DFT results

[DFT-PBEsol] (001) orthorhombic Cu4Pt surface in Immm, no. 71, 13.0 Å slab: average DOS within approximately ±0.2 eV of the Fermi level = 0.407 states/eV per atom
[DFT-HSE06] rhombohedral F2I2KY in R3m, no. 160, 2D form, 1 layer thick: calculated band gap = 0.0 eV
[DFT-PBE] (100) tetragonal BaCdFP surface in P4/nmm, no. 129, 6.6 Å slab: conduction band minimum below the vacuum level = 2.9 eV
[mBJ] Mg4ZnO5 in C2/m: calculated maximum bandgap in the neighbourhood of the Fermi energy = 5.426 eV, calculated highest occupied to lowest unoccupied eigenvalue gap = 5.426 eV
[PET-OMAD-S (machine-learned potential)] tetragonal PbSe2Sn in P4/mmm, no. 123: bulk modulus = 47 GPa
[DFT-PBE] gamma-TiCu in P4/nmm, (001) surface, 11.8 Å film: ⟨d_NN⟩ = 2.593 Å, film thickness measured between the outermost atomic centers = 9.960 Å, minimum nearest-neighbour distance = 2.562 Å
[DFT-PBEsol] rhombohedral Ge4Se3Te in R3m, no. 160: polycrystalline shear modulus in the Voigt-Reuss-Hill approximation = 28.83 GPa, VRH-averaged elastic modulus E = 71.32 GPa, stiffness matrix element C11 = 103.3 GPa, stiffness matrix element C12 = 25.50 GPa, stiffness matrix element C13 = 28.82 GPa, stiffness matrix element C33 = 52.52 GPa
[DFT-PBE] (001) trirutile F6Li2Ti surface, 13.6 Å slab: surface energy γ = 0.2 J m⁻²
[DFT-PBEsol] Se8Sn3Ta, Nb_Sn (site 1 of 2) in a sheet, site fraction 1/6: average DOS within approximately ±0.4 eV of the Fermi level = 0.302 states/eV per atom
[BLYP] rhombohedral AlN5Sc2Y2 in R3m, no. 160, Ba_Y (site 1 of 2), site fraction 1/6 (remark: doubtful: it includes the strain energy of another functional's geometry): energy of substitution = 2.6 eV
[PBE+D3(BJ)] trigonal PtS2 in P-3m1, no. 164, 2D form, layer count 3: cleaving energy = 0.6 J m⁻²
[DFT-r2SCAN] GaAlAsP in I212121: S-wave velocity of the polycrystalline material = 3.587 km/s, Debye temperature from elastic wave velocities = 425.7 K
[WC] (11-20) EuGe2-type Ge2Sr surface, 12.5 Å slab (remark: doubtful: it includes the strain energy of another functional's geometry): surface energy γ = 0.7 J m⁻²
[MACE-MPA-0 (machine-learned potential)] (110) gamma-Ni surface, 7.3 Å slab: surface energy γ = 3.2 J m⁻²; vs experimental value: Ni (Fm-3m): mean surface energy = 1.86 J/m² (in ultra high vacuum or helium)
[DFT-PBEsol] (11-20) rhombohedral CrCuSe2 surface in R3m, no. 160, 5.5 Å slab: ⟨d_NN⟩ = 2.365 Å, film thickness measured between the outermost atomic centers = 3.982 Å, minimum nearest-neighbour distance = 2.311 Å
[DFT-r2SCAN] AgHgAsS3 in Cc: unit-cell parameter a = 6.697 Å, b lattice parameter = 11.34 Å, c = 7.844 Å, angle β between the conventional lattice vectors a and c = 114.0 °; vs experimental value: a = 6.643, c = 7.732 Å (X-ray diffraction, on the paper's own axes)